Calculated properties

crystal & space group & case & method & remark & result & lab value \\
\hline
NiFe2Se4 & C2/m & (110) surface, 9.9 Å film & BEEF-vdW & doubtful & density of states within about 0.2 eV of the Fermi energy 0.700 states/eV per atom; spin polarization near the Fermi level -4.30 %; largest single-site spin moment (m$_{max}$) 2.580 μB & - \\
MgHfPtPd & F-43m & neutral Hf-on-Pt antisite, 32-atom cell & HSE & - & density of states within about 0.4 eV of the Fermi energy 0.504 states/eV per atom & - \\
AuNaPbSe$_2$ & P$\bar{1}$, triclinic & Au$_{i}^{×}$ defect, vs. pure elements, 30 atoms/cell & BLYP & doubtful: it includes the strain energy of another functional's geometry & energy of formation 2.1 eV & - \\
Nb4AuZnC2 & P-6m2 & neutral Zn-on-Au antisite, 32-atom cell, from the pure elements & r²SCAN-L & doubtful: it includes the strain energy of another functional's geometry & energy of formation 0.1 eV & - \\
Al$_2$Ga$_3$InN$_6$ & P31m, trigonal & P$_{N}$ defect (next to 1 Al and 3 Ga), 1 out of 18 & PBEsol+D3 & doubtful: it includes the strain energy of another functional's geometry & substitutional energy 2.7 eV & - \\
Sc3RuPt2 & P4/mmm & neutral Sc vacancy (14-fold site), 24-atom cell & HSE & doubtful & density of states within about 0.4 eV of the Fermi energy 0.277 states/eV per atom & - \\
Ga$_2$O$_4$V & Imma, orthorhombic & Nb$_{V}$ defect, 1 out of 4 & PBEsol+DMFT & - & largest screened d-shell local moment in the paramagnetic phase 2.901 μB; maximum equal-time d-shell moment 2.984 μB & - \\
hexagonal N$_3$W$_2$ & - & Cr$_{W}$ defect, 1 out of 16 & optB88-vdW & - & density of states within about 0.4 eV of the Fermi energy 0.420 states/eV per atom & - \\
Co$_2$La$_6$Pd & P$\bar{3}$1m, trigonal & - & HSE & - & calculated energy gap 0.0 eV & - \\
Nb$_2$Se & P4/nmm, tetragonal & - & GFN1-xTB (tight binding) & doubtful: it relaxed to a cell whose proportions differ from the given one's by over 8% & average volume per atom 17 Å³ per atom & Nb2Se (C2/m): volume 18.51 Å³/atom (diffraction) \\
PtNi3CuAl3 & P4mm & Fe substituting for Pt, 1 in 4 & HSE & - & density of states within about 0.4 eV of the Fermi energy 0.294 states/eV per atom; spin polarization near the Fermi level -1.82 %; net spin magnetisation per cell 2.447 μB; largest single-site spin moment (m$_{max}$) 3.031 μB & - \\
Ir5AuZn6 & Immm & neutral Au-on-Ir antisite (site 3 of 3), 24-atom cell & r²SCAN & - & density of states within about 0.4 eV of the Fermi energy 0.328 states/eV per atom & - \\
FePt$_2$W & P4/mmm, tetragonal & - & r²SCAN+rVV10 & - & density of states within about 0.2 eV of the Fermi energy 0.480 states/eV per atom; mean magnitude of the group velocity on the Fermi surface 5.351 10⁵ m/s; spin polarization near the Fermi level -27.55 %; largest single-site spin moment (m$_{max}$) 3.288 μB & - \\
Sc2ZrPd & P4/mmm & (110) surface, 11.6 Å film & r²SCAN & - & E$_{surf}$ 1.3 J m⁻² & - \\
ordered Na$_{0.5}$Li$_{0.5}$AuBr$_2$ & P2/m, monoclinic & - & HSE & - & electron band mass 0.42 m_e & - \\
Pt$_2$Si$_3$Ta & - & film with its surfaces parallel to the (010) planes, with a thickness of about 9 Å, orientation given in the ordered crystal's own axes & WC & - & vacuum work function 4.1 eV & - \\
Ag3AsS4 & I-42m & (100) surface, 14.1 Å film & LDA & doubtful: it includes the strain energy of another functional's geometry & E$_{surf}$ 0.5 J m⁻² & - \\
B1 HfN & - & Co$_{Hf}$ defect, 1 out of 16 & GGA-PBEsol & - & density of states within about 0.4 eV of the Fermi energy 0.439 states/eV per atom & - \\
Ge$_2$Mo$_5$V & P$\bar{4}$m2, tetragonal & O$_{i}^{×}$ defect, vs. pure elements, 32 atoms/cell & HSE & doubtful: it includes the strain energy of another functional's geometry & energy of formation 1.0 eV & - \\
ordered SnSe$_{0.75}$S$_{0.25}$Te & Cm, monoclinic & - & rVV10 & - & formation energy -0.2 eV per atom & - \\
AgAlSe$_4$Zn$_2$ & I$\bar{4}$2m, tetragonal & - & HSE & - & electron band mass 0.15 m_e & - \\
HfP$_2$Sc & R$\bar{3}$m, rhombohedral & (11$\bar{2}$0)-oriented surface, 12.9 Å thin film & HSE & - & vacuum work function 3.8 eV & - \\
Al$_2$As$_3$Ga$_6$N$_5$ & P1, triclinic & H$_{i}^{×}$ defect, simulation box of 32 atoms & GGA-PBEsol & doubtful: it relaxed to a cell whose proportions differ from the given one's by over 8% & density of states within about 0.4 eV of the Fermi energy 0.124 states/eV per atom & - \\
Al$_3$Co$_2$Ti$_3$ & P$\bar{6}$2m, hexagonal & (10$\bar{1}$0)-oriented surface, 11.6 Å thin film & HSE & doubtful: it includes the strain energy of another functional's geometry & E$_{surf}$ 2.6 J m⁻² & - \\
CoGe$_2$Hf & P4/nmm, tetragonal & W$_{Hf}$ defect, 1 out of 8 & r²SCAN & - & substitutional energy 2.6 eV & - \\
Ag$_3$Mg$_3$Pd$_2$ & P$\bar{6}$2m, hexagonal & H$_{i}^{×}$ defect, simulation box of 24 atoms & LDA & - & density of states within about 0.4 eV of the Fermi energy 0.318 states/eV per atom & - \\
BIn$_3$N$_4$ & P$\bar{4}$3m, cubic & Va$_{B}^{×}$ defect, simulation box of 64 atoms & r²SCAN & - & mean outward displacement of first-shell atoms from the defect site 0.977 Å; largest atomic shift in the host crystal 1.783 Å & - \\
ordered In$_{0.125}$Ga$_{0.75}$Al$_{0.125}$N & F$\bar{4}$3m, cubic & N$_{i}^{×}$ defect, simulation box of 32 atoms & EV93 & - & net spin magnetisation per cell 1 μB; largest single-site spin moment (m$_{max}$) 0.436 μB & - \\
BaMgS$_2$ & Pnma, orthorhombic & (001)-oriented surface, 6.9 Å thin film & GGA-PBEsol & - & calculated smallest direct gap 2.369 eV & - \\
AsO$_2$ & - & P$_{O}$ defect (site 1 of 3) in a sheet, 1 out of 16 & GGA-PBEsol & doubtful & EA 6.3 eV & - \\
ordered YGa$_{1.5}$Sc$_{0.5}$N$_3$ & C2, monoclinic & - & BEEF-vdW & doubtful: it includes the strain energy of another functional's geometry & enthalpy of mixing ΔH$_{mix}$ from the C2/m end members Y$_5$ScN$_6$ and Ga$_5$ScN$_6$ 79.07 meV per atom & - \\
KB3H8 & P21/m & C substituting for B (4-fold site), 1 in 12 & rMS-RPBEl & - & calculated gap between the highest occupied and lowest unoccupied levels 1.942 eV & - \\